When HgScF4 (R-3m) is calculated with DFT (PBEsol), the cell volume per atom is 14 A^3/atom. When CaCl2-type vanadium dioxide is calculated with MACE-MPA-0 (machine-learned potential), the cell volume per atom is 10 A^3/atom. In experiments on VO2 (P21/c), the volume is 9.84 Å³/atom (diffraction). We ran SevenNet-l3i5 (machine-learned potential) on MnFe2Ni9 (P4/mmm) (+1.5% (110) biaxial strain) and found that its cell volume per atom is 11 A^3/atom. When Eu6Co6P17 (I-43m) is calculated with PBE+U, the cell volume per atom is 19 A^3/atom. When AlBNP (P-6m2) (ε_[11-20] = -3%, uniaxial) is calculated with PET-MAD-S 1.6+D3(BJ) (machine-learned potential), the cell volume per atom is 14 A^3/atom. We ran DFT (PBE) on Mg8Ni4B (Fd-3m) and found that its cell volume per atom is 16 A^3/atom. We ran DFT (PBEsol) on sulfur (P3121) and found that its cell volume per atom is 25 A^3/atom. When S (Fddd) is measured, the volume is 25.76 Å³/atom (298 K, diffraction). We ran PET-OMat-S (machine-learned potential) on magnesium sulfide (P63mc) and found that its cell volume per atom is 23 A^3/atom. Measurements on MgS (Fm-3m) find a volume of 17.61 Å³/atom (diffraction). We ran DFT-LDA on ordered InP0.4As0.6 (Imm2) (+1.5% (010) biaxial strain) and found that its cell volume per atom is 27 A^3/atom. We ran MACE-MPA-0 (machine-learned potential) on Hf2GeSiO8 (I-4) (-1% biaxial strain in the (100) plane) and found that its cell volume per atom is 10 A^3/atom. We ran GFN1-xTB (tight binding) on Ge9C (Cm) (-1.5% biaxial strain in the (010) plane) and found that its cell volume per atom is 21 A^3/atom. We ran PET-OMAD-S (machine-learned potential) on antifluorite magnesium stannide and found that its cell volume per atom is 25 A^3/atom. In experiments on it, the volume is 25.73 Å³/atom (diffraction). We ran revPBE+D3(BJ) on ordered Mg0.5Zn0.5O (P4/mmm) (-1.5% (100) biaxial strain) and found that its cell volume per atom is 9 A^3/atom. We ran DFT (PBE) on CuBi (P63/mmc) (ε_[1-100] = +3.6%, uniaxial) and found that its cell volume per atom is 22 A^3/atom. We ran PBE+D3(BJ) on AlB5P6 (Amm2) (external pressure of 4 GPa) and found that its cell volume per atom is 15 A^3/atom. We ran PET-OMAD-S (machine-learned potential) on TlTi5S8 (C2/m) (-1.2% (001) biaxial strain) and found that its cell volume per atom is 18 A^3/atom.